Simulation summary

InBiSb4Se6Te3, sheet | HSE06@PBE | computed band gap 1.01 eV
HfGe3O8 [P-42m] | r²SCAN | volume per atom 10.1 Å³/atom
Pt2Ti2GeSi [R3m], biaxially strained by -0.8% in the (0001) plane | PBE | out-of-plane strain normal to (0001) 0.619 %
VNbTaN3 [P3m1] | PBEsol | lattice parameter along the a axis 2.901 Å | lattice constant c 16.13 Å | volumetric mass density 10.36 g/cm³ | mean nearest-neighbour distance 2.138 Å | shortest center-to-vertex distance in the N coordination polyhedron 2.083 Å | maximum first-shell N–neighbour separation r_max 2.189 Å
Mg4GeHfO8 [P3m1] | SevenNet-0 (machine-learned potential) (remark: without LO-TO splitting) | highest Γ-point phonon frequency 750 cm⁻¹
tausonite (TiSrO3) | HSE06 | computed smallest direct gap 3.556 eV [observed: smallest direct gap = 3.85 eV (spectroscopic ellipsometry at room temperature)]
B1 ZrC | PBEsol | D(E) averaged from about 0.2 eV below to about 0.2 eV above EF 0.153 states/eV per atom | mean Fermi velocity ⟨vF⟩ 5.589 10⁵ m/s | Hill-averaged shear modulus GH 173.1 GPa | polycrystalline Young's modulus (Hill) 417.8 GPa | elastic constant C11 505.6 GPa | elastic constant C12 103.8 GPa [observed: shear modulus = 168 GPa (average shear modulus), Young's modulus = 400 GPa (B1), C11 = 472 GPa (cubic, single crystal, 298 K), C12 = 100 GPa (roughly, at room temperature, from phonon dispersion curves)]
Ni5PtFe2Mn2 [P4mm], ε_[001] = -0.5%, uniaxial | PBE | D(E) averaged from about 0.2 eV below to about 0.2 eV above EF 1.017 states/eV per atom | spin polarization P close to the Fermi level -42.59 % | highest spin magnetic moment among all atomic sites 3.344 Bohr magnetons | elastic strain energy 0.056 meV per atom | σ_uniaxial (tensile > 0) -0.436 GPa